DFT results

Calculations on HfV₄C₅ [R3̄m] with SevenNet-l3i5 (machine-learned potential) yield a volume of 9.7 Å³/atom.

With HISS, we obtain for La4Tl3 [R-3] a volume of 32.5 Å³/atom.

Calculations on C₄H₅N₃Se [P1̄] (3 GPa) with PET-OMat-S+D3(BJ) (machine-learned potential) yield a volume of 9.3 Å³/atom.

Calculations on Au₆Mn₅ [Immm] with DFT (PBEsol) yield a volume of 16.0 Å³/atom.

Calculations on CuInSn [F4̄3m] with PET-OMat-S (machine-learned potential) yield a volume of 22.0 Å³/atom.

With SCAN+rVV10, we obtain for PdAgSn₄ [P4/mmm] a volume of 23.5 Å³/atom.

With HSE06+D3(BJ), we obtain for 3R-TaSe₂ a volume of 20.4 Å³/atom. As measured, TaSe2 (P63/mmc) has a volume of 21.67 Å³/atom (diffraction).

With PET-OMAD-S (machine-learned potential), we obtain for Pb₇Se₃Te₄ [R3̄m] (+0.8% uniaxial deformation along [0001]) a volume of 31.3 Å³/atom.

Calculations on Na₂CdPbO₄ [P2/m] with MACE-MPA-0 (machine-learned potential) yield a volume of 13.8 Å³/atom.

With WC, we obtain for BaLaMn₂S₅ [P4/mmm] (8 GPa) a volume of 18.8 Å³/atom.

Calculations on Pd₁₂AuSn₃ [P4/mmm] (+1% uniaxial deformation along [001]) with DFT (PBEsol) yield a volume of 15.6 Å³/atom.

With DFT (r2SCAN), we obtain for BaSiO3 [P212121] (at 3 GPa) a volume of 15.3 Å³/atom.